Simulation summary

* Ge2Sn2S3Se (Cm): GGA-PBEsol mean distance from the Ge site to its 6 nearest neighbours 2.738 Å
* Mg4PbSiO8 (F-43m), +1% biaxial strain in the (111) plane: GGA-PBEsol lattice constant a 8.483 Å, density 5.011 g/cm³, mean distance to the nearest neighbour 1.900 Å, shortest distance from Mg to its first shell of neighbours 2.000 Å, longest distance from Mg to its first shell of neighbours 2.213 Å, strain normal to the (111) plane -0.727 %
* Ga4N2PAs (P3m1), under uniaxial strain of +0.75% in the [0001] direction: GGA-PBE density of states within about 0.2 eV of the Fermi level 0.080 states/eV per atom, energy relative to the unstrained cell 0.566 meV/atom, uniaxial stress, positive in tension 1.358 GPa
* V6O13 (C2/m), (001) in-plane biaxial strain of -1.5%: GGA-PBE magnetic moment 0.21 μB per atom
* MgIn2S2Se2 (C2): GGA-PBEsol electron effective mass 0.18 electron masses
* WSeTe, atomically thin sheet, in-plane ε_xx = ε_yy = +2%: PET-OMat-S (machine-learned potential) (remark: without LO-TO splitting) highest zone-center phonon 267 cm⁻¹
* TiWRu2 (P4/mmm): PET-OMAD-S (machine-learned potential) volume 14.3 Å³ per atom
* SrSbBr (Fmmm): revPBE+D3(BJ) density of states within about 0.2 eV of the Fermi level 0.511 states/eV per atom
* BaSrHf2O6 (Amm2): HSE06@PBE calculated band gap 5.51 eV
* ordered Na0.5Li2.5P (P3m1): GGA-PBEsol bulk modulus 37 GPa
* C3Si (P3m1), +1.2% shear strain between [0001] and [1-100]: GGA-PBEsol static dielectric constant 8.9
* WMoS2Se2, sheet, +2.25% biaxial strain in its plane: GFN1-xTB (tight binding) hole mass (harmonic mean over directions) 1.259 m_e, energy relative to the unstrained cell 10.75 meV/atom, mean in-plane stress, positive in tension 2.368 N/m
* Mg2SiO4 (Pbam): rigid-ion Morse (force field) volume 9.4 Å³ per atom; vs measured: Mg2SiO4 (Pnma): volume 10.37 Å³/atom (298 K, diffraction)
* GaAl2As3 (P3m1): GGA-PBEsol bulk modulus 72 GPa
* α-GaPO4: r²SCANh calculated smallest direct gap 6.169 eV; vs measured: band gap 7.1 eV
* ScH2F (P4/mmm): GGA-PBE formation energy -1.53 eV per atom
* Sn2GePb (P3m1), under uniaxial strain of -3% in the [0001] direction: GGA-PBEsol (remark: doubtful) energy relative to the unstrained cell 6.761 meV/atom
* Mg2LiPd3In2 (P-4m2): GGA-PBEsol formation energy -0.53 eV per atom
* ZrRu3B2 (P6/mmm): DFT-LDA density of states within about 0.2 eV of the Fermi level 0.822 states/eV per atom
* Hf3Co3Ge2Si (P-62m), cell parameters taken from Ti3Co3Ge2Si: GGA-PBE calculated band gap 0.00 eV
* ordered Si0.1Ge0.9 (Imm2), (100) in-plane biaxial strain of -1.5%: Tersoff (force field) volume 21.8 Å³ per atom
* Si2CO6 (C2), under uniaxial strain of -2.4% in the [010] direction: PBE+D3 electron effective mass 0.54 electron masses
* KPb2PBr2 (P-6m2), under an applied pressure of 2 GPa: r2SCAN meta-GGA calculated smallest direct gap 0.716 eV
* Ni3Bi4 (C2/m), (001) in-plane biaxial strain of +3%: GGA-PBE lattice constant a 13.41 Å, lattice constant b 4.311 Å, lattice constant c 5.551 Å, density 10.89 g/cm³, mean distance to the nearest neighbour 2.752 Å, shortest distance from Bi to its first shell of neighbours 2.742 Å